cubic perovskite calcium hafnate | AM05 (remark: without LO-TO splitting) | maximum zone-center phonon frequency (no LO-TO splitting): 628 cm-1
ZnSe (P63mc), on the lattice of ZnS | HSE06@PBE | theoretical minimum vertical band gap: 3.195 eV [experimental value: unstrained ZnSe (zincblende, F-43m): band gap 2.7 eV (298 K)]
NiCoB₂ (P2₁/m, No. 11), -2.4% [001] uniaxial strain | PET-OMAD-S (machine-learned potential) | mean atomic volume: 7.6 Å³ per atom
FeSb₂ (iron diantimonide) (Pnnm, No. 58), (010) biaxial strain, ε = -2.25% | PBEsol | largest Sb–ligand distance in the first coordination shell: 2.519 angstrom | ε⊥ (normal to the (010) plane): 0.916 %
Pt₂Si (diplatinum silicide) (P6̄2m, No. 189), under an applied pressure of 5 GPa | r2SCAN | mean atomic volume: 14.2 Å³ per atom [experimental value: Pt2Si (I4/mmm) at ambient pressure: volume 15.49 Å³/atom (diffraction)]
delta-MoN (P63mc), -0.75% biaxial strain in the (0001) plane | PET-OMat-S (machine-learned potential) | mean atomic volume: 10.0 Å³ per atom [experimental value: unstrained MoN (P63mc): volume 10.01 Å³/atom (diffraction)]
ZrTiN₂ (P4/mmm, No. 123) | rev-vdW-DF2 | mean atomic volume: 10.9 Å³ per atom
GeSi₅C₆ (P3m1, No. 156), +3% [112̄0] uniaxial strain | PBEsol | unit cell dimension a: 3.110 angstrom | unit-cell parameter c: 15.20 angstrom | ρ: 3.654 g/cm3 | ⟨dNN⟩: 1.894 angstrom | distance from carbon to the closest atom in its first coordination shell: 1.886 angstrom | largest C–ligand distance in the first coordination shell: 1.986 angstrom
In₄P₃As (Cm, No. 8), (001) biaxial strain, ε = +1% | MACE-MPA-0 (machine-learned potential) | mean atomic volume: 27.6 Å³ per atom
LiI (lithium iodide) (P6₃mc, No. 186), +2.4% (0001) biaxial strain, out-of-plane dimension fixed | PET-OMat-S (machine-learned potential) | strain energy: 3.821 meV/atom | average in-plane stress (σxx + σyy)/2 (tensile > 0): 0.728 GPa
FeRuBi₂O₆ (R3, No. 146), +0.8% [0001] uniaxial strain | r2SCAN | unit cell dimension a: 5.616 angstrom | unit-cell parameter c: 13.82 angstrom | ρ: 8.850 g/cm3 | ⟨dNN⟩: 2.078 angstrom | distance from iron to the closest atom in its first coordination shell: 1.974 angstrom | largest Fe–ligand distance in the first coordination shell: 2.127 angstrom
Ba3Ag2 (R-3), -2% uniaxial strain along [11-20] | PBEsol | unit cell dimension a: 10.31 angstrom | unit-cell parameter c: 19.09 angstrom | ρ: 5.407 g/cm3 | ⟨dNN⟩: 3.235 angstrom | distance from barium to the closest atom in its first coordination shell: 3.315 angstrom | largest Ba–ligand distance in the first coordination shell: 4.054 angstrom
SiCO₄ (P2₁, No. 4), (010) biaxial strain, ε = +1.6% | LDA | strain energy: 2.994 meV/atom | average in-plane stress (σxx + σyy)/2 (tensile > 0): 3.003 GPa
AlGa3O6 (R3) | PBEsol | effective mass of electrons: 0.25 m_e
Mo₃WTa₃ (R3m, No. 160) | PBE (remark: doubtful: the k-mesh, or the interpolation on it, may be too coarse) | average DOS within approximately ±0.2 eV of the Fermi level: 0.485 states/eV per atom
Hf3ZrS8 (P-42m) | PBEsol | ΔEf: -1.39 eV per atom